[G₀W₀@r2SCAN, before the exciton] Li₂ZrTeO₆ (space group #146): computed G₀W₀ quasiparticle gap (excitonic effects neglected) = 5.63 eV
[r2SCAN+rVV10] Na₂VO₂N (space group #33): calculated density = 2.82 g/cc, energy above the convex hull of competing phases = 14 meV/atom, E_coh per atom = 4.83 eV atom⁻¹
[r2SCAN+rVV10] cesium bismuth fluoride (CsBiF₆) (space group #148): pressure derivative of the average refractive index (dn/dP) = 26.04 10⁻³ per GPa, highest AO figure of merit for longitudinal acoustic waves = 21.7 10⁻¹⁵ s³/kg, Brillouin figure (n⁷p²/ρv)_max = 153.6 10⁻⁹ m² s/kg
[r2SCAN+rVV10] potassium lithium beryllium fluoride (K₂Li₂Be₃F₁₀) (space group #13): computed bandgap = 7.71 eV
[r²SCAN] Na₂Sr(CO₃)₂ (space group #148): net spin moment = 0.00 μ_B/atom
[r²SCAN] intermetallic MgAu₃ (space group #194): net spin moment = 0.00 μ_B/atom
[r²SCAN] Ta₂CAs (space group #194): ρ_ph(300 K) along the best-conducting direction (r2SCAN) = 14.37 μΩ-cm, ρ_max/ρ_min over crystal directions in r2SCAN = 1.28, Ziman resistivity ρ_e-ph at T = 77 K (r²SCAN) = 2.40 μΩ-cm, phonon-limited temperature coefficient of resistivity α (r2SCAN, 300 K) = 0.392 % per K, electron transport lifetime τ_tr at room temperature (Drude model, r2SCAN) = 9.8 fs, Drude plasma frequency calculated with r2SCAN = 5.45 eV
[r²SCAN] SrTh(PO4)2 (space group P-1): net spin moment = 0.00 μ_B/atom
[r²SCAN] KNb2O5 (space group Cmmm): calculated density = 5.07 g/cc, energy above the convex hull of competing phases = 27 meV/atom, E_coh per atom = 6.25 eV atom⁻¹, D(E_F) = 0.20 per eV per atom
[GW (G₀W₀@r2SCAN)] WMoS4 (space group P-6m2), start: r²SCAN: computed bandgap = 1.71 eV [experiment: WMoS4 (alloy, P63/mmc): band gap = 1.4 eV (photoluminescence at ambient conditions)]
[r2SCAN+rVV10] potassium vanadium bromide (KVBr₆) (space group #148): net spin moment = 0.00 μ_B/atom
[r²SCAN] yttrium scandium gold silicide (YScAu₂Si₂) (space group #187): V/N = 18.9 Å3/atom
[r2SCAN+rVV10] Sc₃Be₂Si₂As (space group #187): calculated density = 3.59 g/cc, energy above the convex hull of competing phases = 38 meV/atom, E_coh per atom = 4.98 eV atom⁻¹, D(E_F) = 0.23 per eV per atom
[optB86b-vdW] SnBrF (space group #11): V/N = 25.7 Å3/atom
[r²SCAN] Ta4NiBeH2 (space group I422): calculated density = 13.77 g/cc, E_coh per atom = 5.86 eV atom⁻¹, D(E_F) = 0.489 per eV per atom
[r²SCAN] BaCa(BO3)F (space group P-62m): calculated density = 4.11 g/cc, energy above the convex hull of competing phases = 29 meV/atom, E_coh per atom = 6.14 eV atom⁻¹
[r2SCAN+rVV10] europium tin chloride (Eu₂SnCl₆) (space group #71): ¹¹⁹Sn Mössbauer quadrupole splitting ΔE_Q = 0.02 mm/s
[a calculation of effective masses (r2SCAN on HSE06+D3's structure, without spin-orbit coupling)] CuGe₂P₃ (space group #36): minimum eigenvalue of the hole effective-mass tensor = 0.27 m0, highest hole effective mass in any crystal direction = 1.03 m0, VB1–VB2 splitting at the VBM = 0.07 eV, minimum energy separation to the next conduction band for states near the CBM = 0.00 eV, minimum splitting between the top two valence bands near the VBM = 0.04 eV, average effective mass of the heavier carrier (r2SCAN) = 0.50 m0 [experiment: CuGe2P3 (F-43m): hole mass = 0.56 m_e (optical effective mass, p-type, Hall and infrared reflectivity)]
[HSE06] brucite Mg(OH)₂: computed E_g (direct) = 6.45 eV
[r²SCAN] SrGa6 (space group P4/mmm): formation energy = -0.30 eV atom⁻¹
[r2SCAN+rVV10] NiSbS (space group #198): formation energy = -0.38 eV atom⁻¹
[r²SCAN] intermetallic Y₂MgZn₂ (space group #127): calculated density = 4.75 g/cc, E_coh per atom = 2.92 eV atom⁻¹, D(E_F) = 0.71 per eV per atom
[HSE06 with spin-orbit coupling] Li₂Sc₂Sb₂O (space group #139): SOC-included electronic gap at the HSE06 level = 0.00 eV, E_inv (HSE06, negative for inverted bands) = -0.25 eV, HSE06 topological band gap = 0.00 eV
[r²SCAN] nickel hydride (NiH) (space group #225): electron-phonon resistivity at 300 K = 5.1 μΩ-cm